Simulation summary

rhodium telluride (RhTe2) [#164], on the lattice of CoTe2 by rev-vdW-DF2 => average DOS within approximately ±0.2 eV of the Fermi level 0.492 states/eV per atom, ⟨v_F⟩ 6.991 10⁵ m/s, direction-averaged ω_p 5.834 eV, ω_p (basal plane) 6.239 eV, bare c-axis plasma frequency ω_p,c 4.924 eV, direction-averaged resistivity scaling figure of merit (ρ_0λ) 11.66 10⁻¹⁶ Ω m²
2H-MoTe2 [P63/mmc], -2% biaxial strain in the (0001) plane by DFT-LDA (remark: without LO-TO splitting) => highest optical phonon frequency at Γ 295 cm-1 [experiment: unstrained MoTe2 (P63/mmc): highest zone-centre phonon = 290 cm⁻¹ (micro-Raman)]
CoPd intermetallic [#59], -0.75% biaxial strain in the (010) plane by GGA-PBEsol => average DOS within approximately ±0.2 eV of the Fermi level 1.102 states/eV per atom, spin polarisation of the electronic states near the Fermi level -75.20 %, largest atomic spin magnetic moment 1.834 μB, strain energy 0.674 meV per atom, mean in-plane stress σ_∥ (positive = tensile) -1.084 GPa [experiment: unstrained CoPd (phase not stated): ordered moment = 1.97 μB (for Co, neutron diffraction)]
IrPt2NiSi4 [Pm], +1% biaxial strain in the (010) plane by GGA-PBEsol => average DOS within approximately ±0.2 eV of the Fermi level 0.245 states/eV per atom, strain energy 2.180 meV per atom, mean in-plane stress σ_∥ (positive = tensile) 2.258 GPa